tetragonal KCrO2 (potassium chromite) in I-42d, no. 122 by DFT (r2SCAN) => volume 15.0 Å³/atom [experiment: KCrO2 (R-3m): volume 11.97 Å³/atom (diffraction)]
hexagonal BaPt2Ga3 in P6/mmm, no. 191 by DFT (r2SCAN) => formation enthalpy -0.65 eV per atom
triclinic (C3H3N3)2(I2) in P-1, no. 2 by r2SCAN+D4 => volume 14.9 Å³/atom
orthorhombic tin(II) fluoride by vdW-DF-cx => volume 17.3 Å³/atom [experiment: volume 18.11 Å³/atom (diffraction)]
Cs2NaLuCl6 double perovskite in Fm-3m by PBE0 => magnetization M 0.00 μB per atom
trigonal BaSr2Bi2 in P-3m1, no. 164 by DFT (r2SCAN) => density 5.41 g/cc, decomposition energy ΔEd (compound minus competing phases) -16 meV/atom
CuTiSnS4 in Imma by DFT-PBE => formation enthalpy -0.76 eV per atom
Tl2ZnSnSe4 in P42/mcm by hybrid DFT (HSE06) => calculated direct gap Eg^dir 0.90 eV